blue gold (In2Au) (-0.5% uniaxial strain along [001]) was studied in PBE+D3(BJ), where its density of states within about 0.2 eV of the Fermi level equals 0.347 states/eV per atom, its mean Fermi velocity equals 11.45 10⁵ m/s, its energy relative to the unstrained cell equals 0.054 meV/atom and its uniaxial stress, positive in tension equals -0.199 GPa.
Within GGA-PBEsol, tantalum silicide (Ta2Si) [I4/mcm] (at 8 GPa) is found to have a density of states within about 0.2 eV of the Fermi level of 0.534 states/eV per atom, a Drude plasma energy (mean over directions) of 3.455 eV, a Drude plasma energy (in the basal plane) of 3.153 eV, a Drude plasma energy (along c) of 3.991 eV, a resistivity times mean free path, ρλ (mean over directions) of 17.77 10⁻¹⁶ Ω m² and a resistivity times mean free path, ρλ (in the basal plane) of 19.40 10⁻¹⁶ Ω m².
the Nb-Rh-Co-Al compound NbRhCoAl [P4mm] was studied in WC, where its density of states within about 0.2 eV of the Fermi level equals 0.653 states/eV per atom and its mean Fermi velocity equals 4.269 10⁵ m/s.
β1-AlCu3 [Fm-3m] (+2.4% biaxial strain in the (001) plane) was studied in AM05, where its density of states within about 0.2 eV of the Fermi level equals 0.265 states/eV per atom, its mean Fermi velocity equals 11.79 10⁵ m/s, its energy relative to the unstrained cell equals 1.199 meV/atom and its mean in-plane stress, positive in tension equals 1.010 GPa.
hcp Ag [P63/mmc] was studied in GGA-PBE, where its density of states within about 0.2 eV of the Fermi level equals 0.294 states/eV per atom, its mean Fermi velocity equals 13.08 10⁵ m/s, its Drude plasma energy (mean over directions) equals 8.872 eV, its Drude plasma energy (in the basal plane) equals 8.866 eV, its Drude plasma energy (along c) equals 8.885 eV and its resistivity times mean free path, ρλ (mean over directions) equals 8.651 10⁻¹⁶ Ω m². In the lab, Ag (Fm-3m) shows a plasma energy of 9.1 eV (Drude model parameter), a plasma energy of 9.01 eV (from infrared optical properties) and a plasma energy of 8.88 eV (Drude fit to reflectance).
Within GGA-PBEsol, tungsten ruthenium silicide (WRuSi) [F-43m] (remark: doubtful) is found to have a density of states within about 0.2 eV of the Fermi level of 0.085 states/eV per atom.
Within LDA, CsCl-type CdLa [Pm-3m] is found to have a density of states within about 0.2 eV of the Fermi level of 1.259 states/eV per atom and a mean Fermi velocity of 3.563 10⁵ m/s.
Al (at 15 GPa) was studied in r²SCAN, where its density of states within about 0.2 eV of the Fermi level equals 0.304 states/eV per atom, its mean Fermi velocity equals 15.96 10⁵ m/s, its Drude plasma energy (mean over directions) equals 12.53 eV and its resistivity times mean free path, ρλ (mean over directions) equals 5.505 10⁻¹⁶ Ω m². Experiment gives Al (Fm-3m) at ambient pressure a plasma energy of 12.3 eV (Drude fit to optical data) and a product of resistivity and mean free path of 7.6 10⁻¹⁶ Ω m² (single crystal, by Fuchs' model, residual resistivity against thickness).
niobium carbide (NbC) [Pm-3m] (on the lattice of NbO) was studied in LDA, where its density of states within about 0.2 eV of the Fermi level equals 0.852 states/eV per atom.
TiMoGe2 [P4mm] was studied in GGA-PBEsol, where its density of states within about 0.2 eV of the Fermi level equals 0.476 states/eV per atom, its mean Fermi velocity equals 5.107 10⁵ m/s, its shear modulus (Hill average) equals 91.40 GPa, its Young's modulus (Hill average) equals 231.8 GPa, its elastic constant C11 equals 259.9 GPa and its elastic constant C12 equals 104.6 GPa.
cubic ZrC was studied in GGA-PBEsol, where its density of states within about 0.2 eV of the Fermi level equals 0.153 states/eV per atom, its mean Fermi velocity equals 5.633 10⁵ m/s, its Drude plasma energy (mean over directions) equals 3.197 eV and its resistivity times mean free path, ρλ (mean over directions) equals 30.91 10⁻¹⁶ Ω m².
Within revPBE, niobium tungsten carbide (NbWC) [Pmn21] (on the lattice of VWC) is found to have a density of states within about 0.2 eV of the Fermi level of 0.372 states/eV per atom.
Within r²SCAN, platinum nickel silicide (PtNiSi4) [R-3m] (on the lattice of CoNiSi4) is found to have a density of states within about 0.2 eV of the Fermi level of 0.264 states/eV per atom.
B2 RuZr [Pm-3m] (+3% biaxial strain in the (001) plane) was studied in GGA-PBE, where its density of states within about 0.2 eV of the Fermi level equals 0.343 states/eV per atom, its Drude plasma energy (mean over directions) equals 4.427 eV, its Drude plasma energy (in the basal plane) equals 4.376 eV, its Drude plasma energy (along c) equals 4.526 eV, its resistivity times mean free path, ρλ (mean over directions) equals 17.61 10⁻¹⁶ Ω m² and its resistivity times mean free path, ρλ (in the basal plane) equals 17.43 10⁻¹⁶ Ω m².
the Ga-Au compound GaAu [P4/nmm] was studied in SCAN, where its density of states within about 0.2 eV of the Fermi level equals 0.269 states/eV per atom.
lanthanum rhodium boride (LaRh3B2) [P6/mmm] was studied in GGA-PBE, where its density of states within about 0.2 eV of the Fermi level equals 0.503 states/eV per atom.